{"formula": "mercurous sulfate", "sg": "P2/c, monoclinic", "xc": "r2SCAN+D3(BJ)", "d_min(Hg–first shell) [Å]": 2.214, "largest Hg–ligand distance in the first coordination shell [Å]": 2.214}
{"formula": "CuGaCl₄", "sg": "I4̄, tetragonal", "xc": "r2SCAN meta-GGA", "electron band mass [m₀]": 0.52}
{"formula": "Ti₂TaNbNi₂Ge₁₀", "sg": "I4/mmm, tetragonal", "xc": "DFT (PBEsol)", "remark": "without LO-TO splitting", "highest phonon wavenumber at q = 0 (without LO–TO splitting) [cm-1]": 301}
{"formula": "Sn₂SeTe", "case": "isolated sheet, isotropic in-plane strain of -1%", "xc": "DFT (PBEsol)", "electron affinity (EA) [eV]": 3.5}
{"formula": "La₃CuPbS₇", "sg": "P6₃, hexagonal", "xc": "SevenNet-0 (machine-learned potential)", "C44 [GPa]": 20.19, "νH": 0.328, "longitudinal wave speed cL in a polycrystal [km/s]": 3.498, "isotropic aggregate VS [km/s]": 1.771, "Debye temperature ΘD from the average sound velocity [K]": 203.9}
{"formula": "zinc bromide", "sg": "I4̄2d, tetragonal", "xc": "GAM", "electron band mass [m₀]": 0.37}
{"formula": "Ti₄CoCu₈Al₃", "sg": "P4/mmm, tetragonal", "case": "at p = 8 GPa", "xc": "DFT (PBEsol)", "net magnetic moment μ [μB per atom]": 0.2}
{"formula": "MgNdNi₂P₂", "sg": "P3̄m1, trigonal", "xc": "HSE06 hybrid DFT", "cell volume per atom [Å3/atom]": 15}
{"formula": "GeTiO₃", "sg": "P4mm, tetragonal", "case": "at p = 8 GPa", "xc": "HSE06 hybrid DFT", "cell volume per atom [Å3/atom]": 11}
{"formula": "PtAlNi", "sg": "P3m1, trigonal", "xc": "HSE06 hybrid DFT", "DOS within ~0.2 eV of EF [states/eV per atom]": 0.429}
{"formula": "La₂AgGa", "sg": "Fm3̄m, cubic", "xc": "r2SCAN meta-GGA", "DOS within ~0.2 eV of EF [states/eV per atom]": 0.885, "average band velocity magnitude at EF [10⁵ m/s]": 2.552, "GH [GPa]": 19.59, "isotropic Young's modulus in the Voigt–Reuss–Hill (VRH) scheme [GPa]": 52.48, "C11 [GPa]": 72.49, "C12 [GPa]": 45.53}
{"formula": "Sn₄TeS₇", "sg": "P3m1, trigonal", "case": "(0001) biaxial strain, ε = -1.5%", "xc": "rVV10", "electron band mass [m₀]": 0.43}
{"formula": "C18H12N4", "sg": "P-1", "case": "at 1 GPa", "xc": "SevenNet-l3i5+D3(BJ) (machine-learned potential)", "cell volume per atom [Å3/atom]": 9, "experiment": "C18H12N4 (P-1) at ambient pressure: volume 11.19 Å³/atom (295 K, diffraction)"}
{"formula": "PtCu3Al4", "sg": "Im-3m", "xc": "HISS", "cell volume per atom [Å3/atom]": 13}
{"formula": "GeSi₅", "sg": "P2/c, monoclinic", "xc": "OFR2", "remark": "doubtful: it includes the strain energy of another functional's geometry", "formation energy per atom [eV atom⁻¹]": 0.0}
{"formula": "BaZnHgGa₂", "sg": "Imm2, orthorhombic", "xc": "r2SCAN meta-GGA", "Debye temperature ΘD from the average sound velocity [K]": 222.8}